Calculated properties

## Y6In2C in #225, substitutional N impurity at the C site, 1-in-4 replacement
SevenNet-l3i5 (machine-learned potential) results
energy of substitution: -2.10 eV

## Y2IrSi2 in #12
v2-sregTM results
DOS within ~0.4 eV of EF: 0.591 states/eV per atom

## La3Cu in #44, (1 0 0) face, slab thickness = 7.2 Å
HSE06 hybrid DFT results
calculated electronic band gap: 0.00 eV

## Mg2ZnS2Se in #36, (1 1 0) face, slab thickness = 18.0 Å
HSE06 hybrid DFT results
calculated electronic band gap: 3.89 eV

## Mg3ScRu2Ir2Zn4 in #8
DFT (PBEsol) results
DOS within ~0.4 eV of EF: 0.525 states/eV per atom
excess enthalpy over a mechanical mixture of Amm2 Mg2RuIrZn2 and Amm2 Sc2RuIrZn2: -25.85 meV/atom

## Li2CuAs in Cmcm
DFT (PBEsol) results
crystal density: 4.069 g cm⁻³
mean NN distance: 2.487 angstrom
cell length a: 7.655 angstrom
unit-cell edge length b: 6.630 angstrom
c-axis length: 4.900 angstrom
average distance between Li and its 15 nearest neighbours: 2.986 angstrom

## Hf2MnCo3 in R-3m, neutral Hf vacancy, 24-atom cell
HSE06 hybrid DFT results
DOS within ~0.4 eV of EF: 0.448 states/eV per atom
spin polarisation in the vicinity of the Fermi level: -5.68 %
total spin moment per cell: 25.86 μB
largest local magnetic moment (spin contribution): 3.417 μB

## BaIrSnGe in #129
r2SCAN meta-GGA results
DOS within ~0.4 eV of EF: 0.382 states/eV per atom

## rhombohedral LaGaO3 in #167, substitutional W impurity at the Ga site, 1-in-8 replacement
r2SCAN meta-GGA results
remark: doubtful
largest local magnetic moment (spin contribution): 1.486 μB

## ordered InP0.5Sb0.5 in #156, neutral vacant Sb site (site 2 of 3), 36 atoms per supercell
DFT (PBEsol) results
average outward relaxation of the first-neighbor shell around the defect: -0.669 angstrom
max. displacement of host atoms: 0.944 angstrom

## Mn5BeTe6 in #8
HSE06 hybrid DFT results
remark: not the ground state
arithmetic mean of the Voigt and Reuss shear moduli: 15.39 GPa
Young's modulus E in the Hill approximation: 41.23 GPa
largest local magnetic moment (spin contribution): 4.699 μB
excess enthalpy over a mechanical mixture of F-43m BeTe and F-43m MnTe: 20.06 meV/atom
Poisson's ratio νH in the Hill approximation: 0.340
longitudinal sound velocity vl (polycrystalline): 3.676 km/s

## tetragonal PbO, substitutional Mn impurity at the Pb site, 1-in-16 replacement
HSE06 hybrid DFT results
remark: doubtful: the run may have ended in a false, metastable or unconverged electronic or spin state
calculated widest DOS gap near the Fermi level EF: 1.597 eV
calculated highest occupied to lowest unoccupied eigenvalue gap: 0.459 eV
total spin moment per cell: 3 μB
largest local magnetic moment (spin contribution): 3.157 μB
experiment: undoped PbO (tetragonal alpha-PbO (litharge), P4/nmm): band gap = 1.8 eV (single crystal, reflectivity)